DFT results

[r2SCAN+U] W₁₂Y₁₁SbO₄₈ (Cm, #8): net magnetic moment = 0.0 μB/atom
[r2SCAN] AlCu (P2₁3, #198): formation energy = -0.2 eV/atom; vs experiment: AlCu (C2/m): formation enthalpy = -9.5 kcal/mol (298 K)
[r2SCAN] 4H-gallium antimonide(101̄0) surface: surface energy = 0.6 J/m2
[r2SCAN+U] Ga₃FeLa₄O₁₂ (R3̄c, #167): shear modulus = 87 GPa, Young's modulus = 225 GPa
[r2SCAN+rVV10] Sr₁₂Na₄K₂O₁₅ (I4/mmm, #139): bulk modulus = 73 GPa
[r2SCAN+rVV10] Ta₉S (P4/nmm, #129): formation energy = -0.2 eV/atom
[r2SCAN] NiLa₂Si (Pmmn, #59): volume = 24 Å³/atom
[r2SCAN+rVV10] barium carbonate (R3m, #160): net magnetic moment = 0.0 μB/atom
[r2SCAN+rVV10] Zn4Be3H4Te5 (P1): bulk modulus = 43 GPa
[r2SCAN] CsZr10O4N8 (P21/m): net magnetic moment = 0.0 μB/atom
[r2SCAN] AlGaCu₂S₄(1 0 0) surface (I4̄, #82): surface energy = 1.0 J/m2
[r2SCAN] In₄Pt₂Y₅ (Pbam, #55): density = 8.00 g/cm³, energy above competing phases = -5 meV/atom, cohesive energy = 4.72 eV/atom, states at Fermi level = 0.54 per eV per atom
[r2SCAN+rVV10] wadeite-type TiTl₂Si₃O₉: density = 5.67 g/cm³, cohesive energy = 6.03 eV/atom
[G0W0@r2SCAN] Sn₇Hf₅O₂₄ (Pmmm, #47): computed excess of the least direct gap over the band gap by G0W0, before the exciton = 0.00 eV
[r2SCAN] Hf₄ZnC₃Bi (P2₁/m, #11): volume = 16 Å³/atom
[r2SCAN+rVV10] Sc₅Te₄Se₄ (C2/m, #12): density = 5.02 g/cm³, energy above competing phases = 48 meV/atom, cohesive energy = 4.84 eV/atom, states at Fermi level = 0.18 per eV per atom
[r2SCAN] Ga₂IrNiTh(1 1 2) surface (P4/nmm, #129): adsorption energy of whole CH4 in r2SCAN = -0.26 eV
[r2SCAN+rVV10] Ti₂TaB₄Bi (Pmmn, #59): net magnetic moment = 0.0 μB/atom
[PBEsol] Cu₂ZrY(0 1 1) surface (Amm2, #38): surface energy = 1.5 J/m2
[the study of doping limits (r2SCAN+rVV10, against HSE06's band edges)] La₄PoTe₅ (Pmc2₁, #26): p-type doping limit above the valence-band top = -0.13 eV, n-type doping limit below the conduction-band bottom = -1.38 eV
[r2SCAN+rVV10] In₂LiSbTe₂ (I4̄m2, #119): volume = 33 Å³/atom
[r2SCAN] Al₃Ho (P6₃/mmc, #194): volume = 19 Å³/atom; vs experiment: Al3Ho (R-3m): volume = 18.98 Å³/atom (diffraction)
[r2SCAN] Pd₁₅La₄K (P4/mmm, #123): formation energy = -0.6 eV/atom
[PBEsol] Zr30In5CBi18 (P-31m): volume = 22 Å³/atom
[HSE06] BeMgTe₂ (I4̄2d, #122): computed least direct gap = 2.86 eV
[r2SCAN] FeCo2Be (Fm-3m): largest atomic moment = 2.74 μB, magnetisation = 1.48 T, size of the spin polarisation at Fermi level = 44 %, lead of parallel spins over the best other order = 120 meV per magnetic atom
[r2SCAN] GaY₃O₆(2 2 1) surface (Cmc2₁, #36) (remark: may be polar): surface energy = 1.3 J/m2
[r2SCAN] NiP (Pbca), (001) surface, slab: large: adsorption energy of H by r2SCAN = -0.29 eV, adsorption energy of S by r2SCAN = -0.23 eV, adsorption energy of H less that of S by r2SCAN = -0.06 eV
[r2SCAN] HfCeN₂ (R3̄m, #166): volume = 14 Å³/atom
[r2SCAN] HfGeAs (P4/nmm): volume = 18 Å³/atom
[r2SCAN] HgPt₈BaSi₈ (P4/m, #83): shear modulus = 55 GPa, Young's modulus = 146 GPa
[r2SCAN] FeMnNb₂Si₂ (P2₁/m, #11): mean energy of a set of vacancies = 2.44 eV